Measurements on SnO2 (rutile, P42/mnm) find an ionisation energy of 8.5 eV. At the r²SCAN level, the (001) columbite-type SnO2 surface (thickness t = 10.5 Å) shows a valence band maximum below the vacuum level of 7.55 eV.

According to GGA-PBE, the (11-20) GaAlSb2 surface (space group R3m, rhombohedral) (thickness t = 6.6 Å) has a valence band maximum below the vacuum level of 4.75 eV.

According to GGA-PBEsol, the (100) surface of CsAg3S2 (space group C2/m) (7.3 Å film) has a valence band maximum below the vacuum level of 4.11 eV.

According to GGA-PBEsol, a thin film exposing the (001) face of LiBr (about 14 Å thick, with copper in place of the outermost lithium) has a valence band maximum below the vacuum level of 4.86 eV.

According to GGA-PBE, a freestanding sheet of InGaSe2 (remark: doubtful) has a valence band maximum below the vacuum level of 5.70 eV.

At the LDA level, the (100) Si2GeSn surface (space group Pmma, orthorhombic) (4.0 Å thick hydrogen-passivated film) shows a valence band maximum below the vacuum level of 4.80 eV.

At the RPBE level, the (110) zinc blende SiGe surface (4.0 Å thick hydrogen-passivated film) shows a valence band maximum below the vacuum level of 5.02 eV.

At the HSE06@PBE level, a freestanding sheet of LiOH (space group P4/nmm, tetragonal) (2 monolayers) shows a valence band maximum below the vacuum level of 6.42 eV.

At the HSE06@PBE level, a sheet of WSeTe (remark: doubtful) shows a valence band maximum below the vacuum level of 5.45 eV.

According to GGA-PBE, the (10-10) AlIn5N6 surface (space group P31m, trigonal) (thickness t = 15.8 Å) has a valence band maximum below the vacuum level of 5.32 eV.

According to GGA-PBEsol, a sheet of SnPtS4 (space group P2/m) (1 layer) has a valence band maximum below the vacuum level of 6.13 eV.

According to GGA-PBEsol, the (111) vacancy-ordered double perovskite Cs2SnCl6 surface (thickness t = 11.9 Å) has a valence band maximum below the vacuum level of 6.83 eV.